Calculations on a CuNiFe(11-20) slab in P3m1 (5.0 Å thick film) with SevenNet-l3i5 (machine-learned potential) yield a surface energy of 1.67 J/m2.

Calculations on a VWO4(010) slab in Cmmm (3.4 Å thick film) with PBE yield a mean distance to the nearest neighbour of 1.941 Å, a distance between the film's outermost nuclei of 2.605 Å and a shortest distance between two atoms of 1.933 Å.

Calculations on the (001) surface of BaSi in Cmcm (4.1 Å film) with PBEsol yield a mean distance to the nearest neighbour of 2.817 Å, a distance between the film's outermost nuclei of 2.545 Å and a shortest distance between two atoms of 2.294 Å.

With optB88-vdW, we obtain for neutral H_i in Mo2TiWS8 in P-6m2 (36-atom host supercell, chemical potentials taken from the elemental phases) (remark: doubtful: it includes the strain energy of another functional's geometry) a defect formation energy of 1.37 eV.

With PBE, we obtain for P substituting for O (site 6 of 6) in InGa3O6 in Cm (1 in 18) a substitution energy of 4.73 eV.

With PBEsol+D3(BJ), we obtain for a sheet of GaAlO3 (remark: doubtful) an ionization energy of 8.48 eV.

When CaCuP (hexagonal, planar Cu-P sheets, P63/mmc) is measured, the band gap is 0.9 eV (film, optical transmission and reflection). With r2SCAN, we obtain for the (11-20) surface of CaCuP in P63/mmc (8.0 Å film) a calculated band gap of 0.99 eV.

Calculations on As_Se in ordered In0.25Ga0.75Se0.25S0.75 in P3m1 (1 out of 4) with r2SCAN+D4 yield a substitution energy of 1.78 eV.

With PBE, we obtain for an Al2NiRu(110) slab in P4/mmm (8.4 Å thick film) a density of states within about 0.2 eV of the Fermi level of 0.541 states/eV per atom.

With SevenNet-0+D3(BJ) (machine-learned potential), we obtain for a neutral Te-on-Bi antisite (site 3 of 4) in Bi4Sb2Te5Se in P3m1 (36-atom cell, from the pure elements) a defect formation energy of 0.80 eV.

Calculations on a CsC8(10-10) slab in P6/mmm (8.6 Å thick film) with PBEsol yield a mean distance to the nearest neighbour of 1.612 Å, a distance between the film's outermost nuclei of 9.156 Å and a shortest distance between two atoms of 1.424 Å.

With PBE+D3(BJ), we obtain for Ag3Mg in I4/mmm a density of states within about 0.4 eV of the Fermi level of 0.275 states/eV per atom.

With SCAN, we obtain for the (010) surface of Sn2GeSiO8 in Cmm2 (9.6 Å film) a calculated smallest direct gap of 1.151 eV.

Measurements on undoped GeSe (Pnma) find a band gap of 1.0 eV (single crystal, optical absorption). Calculations on neutral V_Se in rhombohedral GeSe (32-atom host supercell) with PBE0@PBE yield a calculated widest gap near the Fermi level of 1.093 eV and a calculated gap between filled and empty levels of 1.093 eV.

With PBE, we obtain for Hf2MgO5 in Cmcm (remark: without LO-TO splitting) a top optical phonon of 725 cm-1.

With PBE, we obtain for the (100) surface of GaAlN2 in Pmn21 (9.4 Å film) (remark: doubtful: it includes the strain energy of another functional's geometry) a surface energy of 1.95 J/m2.